Computed values

## Li3VO4 (Pmn21)
PBEsol results
V/N: 11 Å³ per atom
experimental value: volume 10.65 Å³/atom (diffraction)

## Ba2NbPbO6 (Amm2)
r²SCAN results
V/N: 16 Å³ per atom

## K2Bi2Mn2O7 (P-3m1)
PBE+U results
V/N: 21 Å³ per atom

## ordered Ge0.25Si0.75O2 (C2), -2.4% strain applied along the [010] axis
AM05 results
V/N: 13 Å³ per atom